{"compound": "ZrCl", "system": "sheet", "method": "r²SCAN+rVV10", "enthalpy of formation [eV per atom]": -1.54}
{"compound": "GeSe2", "space_group": "No. 164", "method": "optB86b-vdW", "remark": "doubtful: it includes the strain energy of another functional's geometry", "enthalpy of formation [eV per atom]": -0.15, "experimental value": "GeSe2 (P21/c): formation enthalpy = -102 kJ/mol (by combustion calorimetry in fluorine)"}
{"compound": "ordered Hf0.5Zr0.5O2", "space_group": "No. 7", "method": "vdW-DF-cx", "enthalpy of formation [eV per atom]": -3.74}
{"compound": "IrO2", "system": "sheet", "method": "rev-vdW-DF2", "enthalpy of formation [eV per atom]": -0.60}
{"compound": "MoSeTe", "system": "sheet", "method": "MACE-MPA-0+D3(BJ) (machine-learned potential)", "enthalpy of formation [eV per atom]": -0.35}
{"compound": "Ta2Nb2C2TeS", "space_group": "No. 31", "system": "superlattice with 2/2 periodicity", "method": "DFT (PBEsol)", "remark": "doubtful: it includes the strain energy of another functional's geometry", "enthalpy of formation [eV per atom]": -0.34}
{"compound": "PtAu4", "space_group": "No. 166", "method": "DFT (PBE)", "remark": "doubtful: it includes the strain energy of another functional's geometry", "enthalpy of formation [eV per atom]": 0.03}
{"compound": "VTiC2", "space_group": "No. 166", "method": "AM05", "remark": "doubtful: it includes the strain energy of another functional's geometry", "enthalpy of formation [eV per atom]": -0.70}